We ran HSE06 on W4Pd in Fmmm and found that its volume is 15.5 Å3/atom.

When NaCd2GaO4 in I-42m is calculated with MACE-MPA-0 (machine-learned potential), the volume is 15.3 Å3/atom.

We ran r2SCAN+D3(BJ) on zinc aluminate spinel (-1.5% uniaxial strain along [111]) and found that its volume is 9.3 Å3/atom. Experimentally, unstrained ZnAl2O4 (Fd-3m) has a volume of 9.46 Å³/atom (diffraction).

When SrZnPtO4 in P2/m is calculated with PBEsol, the volume is 13.7 Å3/atom.

When cubic mercury telluride in F-43m (+1% biaxial strain in the (110) plane) is calculated with PET-OMat-S (machine-learned potential), the volume is 37.6 Å3/atom. Experiment gives unstrained HgTe (F-43m) a volume of 33.70 Å³/atom (diffraction).

When Mn3V2O8 (manganese orthovanadate) in P-1 is calculated with HSE06, the volume is 13.3 Å3/atom. In experiments on Mn3V2O8 (Cmce), the volume is 11.99 Å³/atom (diffraction).

We ran SevenNet-l3i5 (machine-learned potential) on SnO2 (tin dioxide) in Cc and found that its volume is 24.0 Å3/atom. Experiment gives SnO2 (P42/mnm) a volume of 11.92 Å³/atom (diffraction).

When Al6PAs5 in P-4m2 (at 2 GPa) is calculated with GFN1-xTB (tight binding), the volume is 21.0 Å3/atom.

When C2Si3 in Imm2 is calculated with LDA, the volume is 11.5 Å3/atom.

We ran r2SCAN on In4P2NSb in P3m1 and found that its volume is 25.1 Å3/atom.

We ran r2SCAN on ordered Cd0.5Mg0.5Se0.5Te0.5 in I2_12_12_1 and found that its volume is 30.9 Å3/atom.

When NaZnSeH in R-3m is calculated with r2SCAN+SOC, the volume is 18.3 Å3/atom.

When TlTeS in P1 is calculated with MACE-MPA-0 (machine-learned potential), the volume is 33.3 Å3/atom.

When ordered In0.5Al0.5Sb0.25As0.75 in Cm is calculated with rev-vdW-DF2, the volume is 27.5 Å3/atom.

When BaMg2P2 in I4/mmm is calculated with LDA, the volume is 22.7 Å3/atom.

We ran PBEsol on AlGe2Sb in I-42d and found that its volume is 26.3 Å3/atom.